Simulation summary

1. GaAl2N3 in P-3m1: DFT (PBEsol) calculated bandgap 2.8 eV; vs measured: GaAl2N3 (alloy, P63mc): band gap 4.87 eV (film, optical transmittance and reflectance)
2. AgTlTe in Pnma, no. 62, (010) slab, 4.9 Å thick film: HSE06@PBE (remark: doubtful: the cells may differ in a second way, such as a distortion that only some of them made, so their differences needn't come from the stated change) calculated bandgap 1.1 eV
3. HfZr3S8 in C222: HSE06 hybrid DFT calculated bandgap 1.2 eV
4. V2Fe2BiAs in P-4m2: GW (G₀W₀@PBE) calculated bandgap 0.3 eV
5. fluorite-type magnesium fluoride: DFT (PBEsol) calculated bandgap 6.2 eV; vs measured: MgF2 (P42/mnm): band gap 12.2 eV
6. ordered Sn0.5Ge0.5Se in Cmc21, no. 36, (110) slab, 4.2 Å thick film: r2SCAN meta-GGA calculated bandgap 1.4 eV
7. Fe (iron), slab model of the (001) surface, approximately 13 Å thick, with Mo on the outermost Fe sites: DFT (PBEsol) calculated bandgap 0.0 eV
8. VSn2SSe5 in Cm: r2SCAN+rVV10 calculated bandgap 0.0 eV
9. alpha-platinum dioxide in P-3m1, no. 164, atomically thin sheet, 4-layer stack: PBE0@PBE calculated bandgap 3.6 eV; vs measured: PtO2 (P-3m1): band gap 1.3 eV (film, optical)
10. Mo4S6TeSe, sheet: HSE06 hybrid DFT calculated bandgap 2.0 eV
11. PbGeCSi in P3m1, no. 156, (11-20) slab, 5.7 Å thick film: optB88-vdW calculated bandgap 0.0 eV
12. alpha-PbO in P4/nmm, sheet, 3 layers: PBE0@PBE calculated bandgap 3.2 eV; vs measured: bulk PbO (α-PbO litharge, tetragonal, P4/nmm): band gap 1.92 eV
13. t-tellurium: DFT (PBE) calculated bandgap 0.2 eV; vs measured: band gap 0.33 eV (hexagonal)
14. ordered Li3Sb0.5As0.5 in R-3m, no. 166, (10-10) slab, 6.5 Å thick film: HSE06@PBE calculated bandgap 1.1 eV
15. ordered Cs0.5Rb0.5CuO2 in Amm2, no. 38, (010) slab, 12.7 Å thick film: rSCAN calculated bandgap 0.7 eV
16. MoSeS (molybdenum sulfide selenide) in C2/m, no. 12: DFT-LDA calculated bandgap 0.7 eV; vs measured: MoSeS (P3m1): optical gap 1.68 eV (film, 1 layer, photoluminescence)